DFT results

copper chromium disulfide (space group R3m) by r²SCAN+rVV10 -> largest atomic moment 2.73 μB, magnetisation 0.00 T, lead of parallel spins over the best other order -4 meV per magnetic atom [lab value: ordered moment = 2.37 μB (for Cr, by neutron diffraction)]
Mn₂Cu₃Al (space group P6₃/mmc) by r²SCAN -> largest atomic moment 4.07 μB, magnetisation 0.00 T, size of the spin polarisation at Fermi level 0.0 %, lead of parallel spins over the best other order -156 meV per magnetic atom [lab value: Mn2Cu3Al (cubic, Fd-3m): ordered moment = 4.5 μB (for Mn, 4.2 K)]
LaNiMn₂O₆ (space group Immm) by r²SCAN -> largest atomic moment 2.88 μB, magnetisation 0.00 T, size of the spin polarisation at Fermi level 0.0 %, lead of parallel spins over the best other order -27 meV per magnetic atom
orthorhombic YMnO3 (space group Pnma) by r²SCAN+U+rVV10 -> largest atomic moment 3.34 μB, magnetisation 0.83 T, lead of parallel spins over the best other order 4 meV per magnetic atom [lab value: ordered moment = 3.1 μB (orthorhombic, for Mn, helical magnetic structure, neutron diffraction); YMnO3 (hexagonal, P63cm): saturation moment per atom = 0.04 μB (in a saturating field, average per Mn over oxygen-deficient strained film on Al2O3 with coexisting ferromagnetic and antiferromagnetic regions, SQUID magnetometry)]
magnesium ferrite (space group P3̄m1) by r²SCAN+rVV10 -> largest atomic moment 3.52 μB, magnetisation 0.00 T, lead of parallel spins over the best other order -275.7 meV per magnetic atom [lab value: MgFe2O4 (spinel, Fd-3m): ordered moment = 2.48 μB (for Fe, Fe3+ on octahedral B site, 14 mol% Mg on A sites, neutron diffraction), saturation magnetisation = 0.145 T (293 K)]
Li₂MgNi₂O₅ (space group Cm) by r²SCAN -> largest atomic moment 1.36 μB, magnetisation 0.28 T, size of the spin polarisation at Fermi level 100 %, lead of parallel spins over the best other order 4.6 meV per magnetic atom
UNiSi₂ (space group Cmcm) by r²SCAN -> largest atomic moment 2.25 μB, magnetisation 0.00 T, size of the spin polarisation at Fermi level 0.0 %, lead of parallel spins over the best other order -49 meV per magnetic atom [lab value: saturation moment per atom = 0.28 μB (CeNiSi2 type)]
Cs₂NiPdF₆ (space group Fm3̄m) by PBE -> largest atomic moment 1.43 μB, magnetisation 0.00 T